Computed values

According to DFT-LDA, orthorhombic ordered Pb$_2$SnS$_2$Te$_{0.5}$Se$_{0.5}$ (Amm2, no. 38) has a calculated band gap of 0.7 eV. At the DFT (PBE) level, rhombohedral NaSbSSe(11$\bar{2}$0) (R3m, no. 160) (8.1 Å slab) shows a calculated band gap of 1.5 eV. At the HSE06@PBE level, a (11$\bar{2}$0) thin film of AlYO$_3$ (thickness: approx. 8 Å, indexing: ordered cell) shows a calculated band gap of 5.7 eV. According to HSE06@PBE, trigonal AlGaInP$_3$(11$\bar{2}$0) (P3m1, no. 156) (7.9 Å slab) has a calculated band gap of 2.0 eV. At the HSE06 hybrid DFT level, tetragonal MnCoSr$_2$O$_5$ (P4/mmm, no. 123) shows a calculated band gap of 0.0 eV. At the HSE06@PBE level, a 2D slab of monoclinic NbAlAs$_2$Br$_2$ (Pm, no. 6) (2-layer) shows a calculated band gap of 0.6 eV. According to HSE06@PBE, trigonal ordered Mg$_{0.5}$Cd$_{0.5}$S$_{0.5}$Se$_{0.5}$ (P3m1, no. 156) has a calculated band gap of 2.6 eV. At the HSE06@PBE level, tetragonal HfGeSi$_2$O$_8$ (I$\bar{4}$m2, no. 119) shows a calculated band gap of 2.8 eV. At the DFT-LDA level, β-Ge$_3$N$_4$(0001) (6.2 Å slab) shows a calculated band gap of 1.1 eV. At the LDA (VWN) level, skippenite (Bi$_2$Se$_2$Te) shows a calculated band gap of 0.4 eV. As measured, Bi2Se2Te (alloy, R-3m) has a band gap of 0.25 eV (ARPES at 10-80 K). According to GLLB-SC, a 2D slab of 3R-WS$_2$ (R3m, no. 160) (2-layer) has a calculated band gap of 2.0 eV. When WS2 (R3m) is measured, the optical gap is 2.02 eV (film, 1 layer, photoluminescence band centre). At the DFT (PBE) level, the (11-20) surface of PdAg3 (P-6m2) (8.5 Å film) shows a calculated band gap of 0.0 eV. At the DFT (PBEsol) level, trigonal Al$_2$InP$_2$As(11$\bar{2}$0) (P3m1, no. 156) (8.0 Å slab) shows a calculated band gap of 1.2 eV. At the revTPSS level, a 2D slab of B$_2$CSe shows a calculated band gap of 0.6 eV. According to rev-vdW-DF2, a 2D slab of trigonal PbGeCTe (P3m1, no. 156) (3-layer) has a calculated band gap of 0.0 eV. According to HSE03, trigonal Sc$_2$Ge$_2$S$_5$ (P$\bar{3}$m1, no. 164) has a calculated band gap of 1.2 eV. At the DFT (PBEsol) level, V6HgGe (Pm-3) shows a calculated band gap of 0.0 eV. At the DFT (PBEsol) level, rhombohedral ordered Na$_{0.5}$Li$_{0.5}$TaO$_3$ (R3, no. 146) shows a calculated band gap of 3.2 eV. According to vdW-DF-C09, orthorhombic TiGeSi(010) (Imm2, no. 44) (7.0 Å slab) has a calculated band gap of 0.0 eV. At the DFT (PBEsol) level, tetragonal AgNaO (I4/mmm, no. 139) shows a calculated band gap of 1.3 eV. According to HSE03, CuPt-ordered In$_{0.5}$Al$_{0.5}$P(11$\bar{2}$0) (6.0 Å slab) has a calculated band gap of 1.0 eV. Measurements on In0.5Al0.5P (alloy, F-43m) find a smallest direct gap of 2.69 eV (film, 5 K). At the optB88-vdW level, the (010) surface of NbVC (P21/m) (4.5 Å film) shows a calculated band gap of 0.0 eV. At the DFT (PBEsol) level, a sheet of CrBr2 (C2/m) (4 layers) (remark: not the ground state; doubtful: the gap is so narrow that the bands may be crossed or inverted) shows a calculated band gap of 0.1 eV. According to r2SCAN meta-GGA, cubic ordered Mg$_{0.75}$Zn$_{0.25}$O (Pm$\bar{3}$m, no. 221) has a calculated band gap of 3.1 eV.